First-principles data

When Cu1 W3 [Immm] is calculated with MS0, the density of states within about 0.2 eV of the Fermi level is 0.665 states/eV per atom and the mean Fermi velocity is 4.040 10⁵ m/s.

When chalcopyrite ZnGeAs2 [I-42d] (at 0.5 GPa) is calculated with LDA, the volume is 21.6 Å³ per atom. Measurements on ZnGeAs2 (I-42d) at ambient pressure find a volume of 22.40 Å³/atom (diffraction).

When Be1 Pb4 S5 [R-3m] is calculated with MACE-MPA-0 (machine-learned potential), the volume is 23.7 Å³ per atom.

We ran PBEsol on Ba3 Ca1 Hf2 O8 [P-3m1] (remark: doubtful: two programs disagree under PBEsol) and found that its computed band gap is 3.62 eV.

We ran HSE06 on Cu1 Mo5 [C2/m] and found that its volume is 15.1 Å³ per atom.

We ran HSE06+D3 on C5FeO5 [C2/c] and found that its volume is 15.9 Å³ per atom. Measurements on it find a volume of 16.01 Å³/atom (diffraction).

We ran HSE06 on Co2 Ge1 Nb2 Si1 [P-4m2] (+1.2% uniaxial strain parallel to [001]) and found that its lattice constant a is 3.947 Å, its lattice constant c is 5.667 Å, its density is 7.604 g/cm³, its mean distance to the nearest neighbour is 2.424 Å, its shortest distance from Co to its first shell of neighbours is 2.414 Å and its longest distance from Co to its first shell of neighbours is 2.446 Å.

When L12 LaPd₃ [Pm-3m] is calculated with PBEsol, the density of states within about 0.4 eV of the Fermi level is 0.308 states/eV per atom.

When As7 Bi1 O12 [P1] is calculated with TASK, the mean electron mass is 1.15 electron masses.

We ran r2SCAN on As2 In3 Sb1 [P-3m1] (+2.4% uniaxial strain parallel to [0001]) and found that its volume is 25.0 Å³ per atom.

When Br1 P1 Pb1 Sr1 [R3m] is calculated with PBEsol, the bulk modulus is 27 GPa.

We ran r2SCAN on platinum monoboride [I4₁/amd] and found that its energy of formation is 0.15 eV per atom.

We ran MACE-MPA-0 (machine-learned potential) on trimanganese silicide [Fm-3m] (+0.5% uniaxial strain parallel to [111]) and found that its volume is 10.9 Å³ per atom. Measurements on unstrained Mn3Si (Fm-3m) find a volume of 11.67 Å³/atom (diffraction).

We ran LDA on Ir1 Zr1 [P4/mmm] and found that its volume is 16.9 Å³ per atom. Measurements on Ir1 Zr1 (Pm-3m) find a volume of 18.26 Å³/atom (diffraction).

When Au4 In1 Y1 [Cmmm] is calculated with r2SCAN, the density of states within about 0.2 eV of the Fermi level is 0.440 states/eV per atom.

When Cu1 Pb1 Sb1 Te3 [P2₁/m] is calculated with HSE06, the energy of formation is -0.22 eV per atom.

We ran r2SCAN on Ca2 Mo1 O4 [Cmce] (P = 8 GPa) and found that its volume is 12.2 Å³ per atom.

We ran HSE06 on Cl1 Ho1 O4 Sb2 [P4/mmm] and found that its volume is 15.5 Å³ per atom.

We ran r2SCAN on Cr1 Li2 Na1 O4 [I-42m] (P = 7.5 GPa) and found that its lattice constant a is 4.980 Å, its lattice constant c is 6.388 Å, its density is 3.204 g/cm³, its mean distance to the nearest neighbour is 1.832 Å, its shortest distance from Li to its first shell of neighbours is 1.904 Å and its longest distance from Li to its first shell of neighbours is 1.904 Å.

We ran rVV10 on C₁₆H₂₀S₂ [P-1] (P = 1 GPa) and found that its volume is 8.5 Å³ per atom.

When Cr1 Mg1 O3 [Cmcm] is calculated with PBEsol, the volume is 13.7 Å³ per atom.

We ran HISS on C₈H₇NSe₂ [P2₁] and found that its computed smallest direct gap is 2.324 eV.

When 1T-tantalum disulfide is calculated with r2SCAN+D3(BJ), the bulk modulus is 50 GPa.

We ran MS1 on Co2 Ge2 Hf1 Ni1 [P-4m2] (lattice fixed to that of HfPd₂NiGe₂) and found that its density of states within about 0.2 eV of the Fermi level is 0.662 states/eV per atom, its spin polarisation near the Fermi level is -0.89 % and its largest spin moment on one atom is 1.452 μB.